Crystal, Symmetry, Case, Functional, Remark, V/N [A^3/atom], measured
Ni3Pd, I4/mmm, -, MACE-MPA-0 (machine-learned potential), -, 12.1, -
BNbO4, F-43m, -, MS2, -, 18.1, BNbO4 (I41/amd): volume = 8.81 Å³/atom (diffraction)
Be2SSe, P-4m2, P = 3 GPa, HSE06 hybrid DFT, -, 15.1, -
Ba3OS2, P-3m1, -, mBEEF, -, 29.0, -
NaBiF4, P4/mmm, -, SevenNet-l3i5 (machine-learned potential), -, 14.6, -
Ba2SrH3O3Br3, R3, -, MACE-MPA-0 (machine-learned potential), -, 22.2, -
MgZnS2, R3m, -, OFR2, -, 20.8, -
NiGe, P4/nmm, -4.5% biaxial strain in the (110) plane, r2SCAN meta-GGA, -, 12.2, unstrained NiGe (Pnma): volume = 13.40 Å³/atom (diffraction)
Hf2Ti2N3, Imm2, -, r2SCAN meta-GGA, -, 12.1, -
Sr2PdAgN, P4/mmm, -, DFT-LDA, -, 21.1, -
Ag5In, P-62m, -, DFT (PBEsol), -, 17.3, -
CdHg3SeTe3, Amm2, -, mBEEF, -, 33.5, -
Ga5NAs4, I-4, -, r²SCAN+SOC, -, 19.9, -
Ti4FeZn, P4/mmm, -, SevenNet-0 (machine-learned potential), doubtful: it relaxed to a cell whose proportions differ from the given one's by over 8%, 15.5, -
Cs3KH4S4, R3m, -, r2SCAN meta-GGA, -, 29.6, -
MgAcGeBr, R-3m, -, rVV10, -, 31.1, -
antiperovskite Mg3NAs, -, P = 2.5 GPa, DFT (PBEsol), -, 14.5, -
Mg4STe3, R3m, -, PET-OMAD-S (machine-learned potential), -, 30.4, -
Fe2PdAl3, P-3m1, -, EAM (force field), -, 14.1, -
Ba4PCl5, Immm, -, DFT (PBEsol), -, 34.5, -
HfS2, R-3m, -0.5% uniaxial strain along [0001], SevenNet-l3i5+D3(BJ) (machine-learned potential), -, 22.0, -
Cu2GeSSe2, Cmc2_1, "(010) biaxial strain, ε = +1.2%", HSE06 hybrid DFT, -, 21.0, -
YZrInAl, P4mm, -, DFT-LDA, -, 21.5, -
Mg4GeSe3S2, Cm, -, MACE-MPA-0 (machine-learned potential), -, 20.3, -
V2Sn, I4/mmm, -, r²SCAN+SOC, -, 15.7, -
CoB, P6_3/mmc, -, DFT (PBEsol), -, 7.9, CoB (Pnma): volume = 7.86 Å³/atom (diffraction)
Sr3PdAs4, Immm, "(001) biaxial strain, ε = -1.2%", HSE12s, -, 26.8, -
FePb3SeTe3, R3m, -, SevenNet-l3i5 (machine-learned potential), not the ground state, 30.5, -
Sr2LaNbO6, C2/m, -, r2SCAN meta-GGA, -, 15.2, -
Pd2B, Pnnm, -1% [001] uniaxial strain, r2SCAN meta-GGA, -, 12.6, unstrained Pd2B (Pnnm): volume = 12.47 Å³/atom (diffraction)
Ti2Co, I4/mcm, -, HSE06 hybrid DFT, -, 14.6, Ti2Co (Fd-3m): volume = 12.70 Å³/atom (diffraction)
BaTeI, Immm, -, r2SCAN meta-GGA, -, 44.8, -